At the PET-OMat-S+D3(BJ) (machine-learned potential) level, ZrSn₃S₈ (R3̄m) (remark: without LO-TO splitting) shows a highest-frequency Γ mode without LO–TO splitting of 323 cm⁻¹. According to HSE06, titanium(IV) sulfide (Pca2₁) (on the lattice of HfS2) has a calculated E_gap of 1.2 eV. Measurements on unstrained TiS2 (P-3m1) find a band gap of 0.2 eV (approximate, degenerate semiconductor). According to MACE-MPA-0 (machine-learned potential), LaPbP (P6̄m2) has a volume of 27 Å3/atom. At the PBE level, Cu₂H₂OS (Pm) (-0.8% biaxial strain in the (001) plane) (remark: without LO-TO splitting) shows a highest-frequency Γ mode without LO–TO splitting of 3606 cm⁻¹. At the r2SCAN level, yttrium nickel borocarbide (I4/mmm) shows a density of electronic states g(E) within roughly 0.2 eV on either side of the Fermi level of 0.475 states/eV per atom. At the r2SCAN+D3(BJ) level, Ga₂Se₂Te (R3̄m) shows a volume of 24 Å3/atom. As measured, Ga2Se2Te (I41md) has a volume of 28.26 Å³/atom (diffraction). At the PBEsol level, SrCaGe (Pnma) shows a calculated E_gap of 0.4 eV. According to PBEsol, BiScO3 (Pnma) (+3% uniaxial strain along [100], other dimensions held) has a calculated E_gap of 2.8 eV. According to PBE+D3(BJ), ordered InSe₀.₅S₀.₅ (P3̄m1) has a C13 of 13.23 GPa, a C33 of 37.44 GPa, a C44 of 9.38 GPa and a Hill-averaged Poisson ratio of 0.274. According to MACE-MPA-0 (machine-learned potential), zirconium orthogermanate (Pmmm) has a shear modulus (VRH average) of 90.80 GPa, a polycrystalline Young's modulus (Hill) of 235.4 GPa, a Hill-averaged Poisson ratio of 0.296, a polycrystalline longitudinal sound velocity of 7.618 km s⁻¹, a transverse sound velocity vt of the polycrystalline aggregate of 4.098 km s⁻¹ and an elastic-constant Debye temperature TD of 600.7 K. At the PET-OMAD-S (machine-learned potential) level, Al₂Ga₂N₃As (Cm) shows a formation enthalpy of -0.6 eV/atom. At the PBEsol level, Sc₂MnSiN₄ (P6̄m2) shows a magnetic moment of 0.5 μB per atom. According to PBE, AgAl₅Se₈ (F4̄3m) (-1.5% biaxial strain in the (001) plane) has an electron effective mass of 0.09 m_e. At the r2SCAN+D3(BJ) level, SnCuO₂ (P4mm) shows a density of electronic states g(E) within roughly 0.2 eV on either side of the Fermi level of 0.240 states/eV per atom and a Fermi velocity averaged over the Fermi surface of 5.089 10⁵ m/s. At the TPSS level, ordered Si₀.₅Ge₀.₁₂₅Sn₀.₃₇₅ (P2) (remark: doubtful: it includes the strain energy of another functional's geometry) shows a formation enthalpy of 0.1 eV/atom. According to PET-OMat-S (machine-learned potential), PdAu₅Sn₂ (Pmm2) has a formation enthalpy of -0.2 eV/atom. According to PET-OMat-S (machine-learned potential), chalcopyrite lithium indium ditelluride has a C44 of 12.61 GPa, a Hill-averaged Poisson ratio of 0.328, a polycrystalline longitudinal sound velocity of 2.740 km s⁻¹, a transverse sound velocity vt of the polycrystalline aggregate of 1.388 km s⁻¹ and an elastic-constant Debye temperature TD of 142.8 K. At the r2SCAN level, CsNa₂CuS₂ (P4mm) shows a volume of 28 Å3/atom. At the PBE level, MnFePtPd (Pmmm) (remark: not the ground state) shows a magnetic moment of 1.8 μB per atom. According to LDA, Pd₃Cd₃Sb₂ (Pm) (+1% biaxial strain in the (010) plane) has a volume of 19 Å3/atom. At the PET-OMat-S (machine-learned potential) level, tetragonal zirconium oxide (+0.5% uniaxial strain along [110]) (remark: without LO-TO splitting) shows a highest-frequency Γ mode without LO–TO splitting of 617 cm⁻¹. In the lab, unstrained ZrO2 (tetragonal, P42/nmc) shows a highest zone-centre phonon of 648 cm⁻¹ (powder, Raman spectroscopy). At the rVV10 level, rock salt caesium fluoride shows a volume of 27 Å3/atom. Experiment gives CsF (Fm-3m) a volume of 27.11 Å³/atom (diffraction). According to PET-OMat-S (machine-learned potential), Heusler MnCo2Si (Fm-3m) has a formation enthalpy of -0.4 eV/atom. When it is measured, the formation enthalpy is -169.6 kJ/mol (powder, 298 K, high-temperature direct synthesis calorimetry). According to PBEsol, Ti₃Mn₃InP (Amm2) has a density of 6.973 g cm⁻³, an average nearest-neighbour interatomic distance of 2.494 Å, a lattice parameter a of 4.307 Å, a lattice parameter b of 8.245 Å, a c lattice constant of 6.092 Å and a mean bond length between the P site and its 12 nearest neighbours of 2.708 Å.